rSCAN gives Co2 Pt1 Si2 Ti1 (space group P-4m2, tetragonal) a cell volume per atom of 14.2 Å³ per atom. PET-OMat-S (machine-learned potential) predicts that Y4GeBiSe2 (space group Imma) (at 1 GPa) has a cell volume per atom of 26.2 Å³ per atom. PET-OMat-S (machine-learned potential) predicts that FeCoSi (space group P3m1) (+2% biaxial strain in the (11-20) plane) has a cell volume per atom of 11.2 Å³ per atom. vdW-DF2 predicts that ordered In0.5Ga0.5As (space group P3m1, trigonal) has a cell volume per atom of 29.3 Å³ per atom. r2SCAN+rVV10 gives 2H-WSSe (space group P63mc) a cell volume per atom of 19.2 Å³ per atom. EAM (force field) predicts that WAu5Pd2 (space group Fmmm) has a cell volume per atom of 16.7 Å³ per atom. DFT (r2SCAN) predicts that antiperovskite Ba3SnO (space group Pm-3m, cubic) (under uniaxial strain of +3% in the [001] direction) has a cell volume per atom of 33.2 Å³ per atom. Measurements on unstrained Ba3SnO (Pm-3m) find a volume of 32.34 Å³/atom (diffraction). DFT (r2SCAN) gives As2 In5 N3 (space group I4/mmm, tetragonal) (under an applied pressure of 12 GPa) a cell volume per atom of 15.6 Å³ per atom. PET-OMat-S (machine-learned potential) predicts that Ag1 Cu2 O10 S2 (space group C2/m, monoclinic) (under uniaxial strain of -1% in the [010] direction) has a cell volume per atom of 13.5 Å³ per atom. rigid-ion Morse (force field) predicts that post-perovskite magnesium metagermanate (+0.5% (001) biaxial strain) has a cell volume per atom of 9.5 Å³ per atom. In experiments on unstrained MgGeO3 (C2/c), the volume is 10.88 Å³/atom (293 K, diffraction). BEEF-vdW gives Co7Si (space group Fm-3m) a cell volume per atom of 10.9 Å³ per atom. rev-vdW-DF2 predicts that Sr2CaBr6 (space group C2/m) has a cell volume per atom of 33.9 Å³ per atom. DFT (PBEsol) gives Mn4 Ni1 Ta5 (space group P4/mmm, tetragonal) a cell volume per atom of 13.9 Å³ per atom. DFT (PBEsol) predicts that Ag12 Cu1 In3 (space group P4/mmm, tetragonal) (under uniaxial strain of +2.4% in the [110] direction) has a cell volume per atom of 17.2 Å³ per atom. DFT (PBEsol) predicts that Co7 Fe2 Pt3 (space group Cm, monoclinic) has a cell volume per atom of 11.9 Å³ per atom. DFT (r2SCAN) predicts that In2 Pt3 (space group P6_3/mmc, hexagonal) has a cell volume per atom of 18.9 Å³ per atom. DFT (PBEsol) gives KHg2F5 (space group Immm) a cell volume per atom of 15.4 Å³ per atom. DFT (PBEsol) gives B2 Fe5 (space group C2/c, monoclinic) a cell volume per atom of 9.2 Å³ per atom. MACE-MPA-0 (machine-learned potential) predicts that Sc5Co4Pd (space group P4/mmm) (-1% biaxial strain in the (001) plane) has a cell volume per atom of 15.6 Å³ per atom. DFT (PBEsol) predicts that dihafnium silicide (space group I4/mcm, tetragonal) (under uniaxial strain of -1.5% in the [100] direction) has a cell volume per atom of 18.0 Å³ per atom. DFT (r2SCAN) gives AgIn6Sn (space group P4/mmm) a cell volume per atom of 24.9 Å³ per atom. DFT (r2SCAN) gives zinc telluride (space group F-43m, cubic) a cell volume per atom of 28.5 Å³ per atom. Measurements on it find a volume of 28.08 Å³/atom (diffraction). DFT-LDA predicts that dicesium pentasulfide (space group C2/m, monoclinic) has a cell volume per atom of 27.1 Å³ per atom. Experiment gives Cs2S5 (P212121) a volume of 31.99 Å³/atom (diffraction). DFT (r2SCAN) predicts that trirutile copper(II) tantalate has a cell volume per atom of 11.4 Å³ per atom.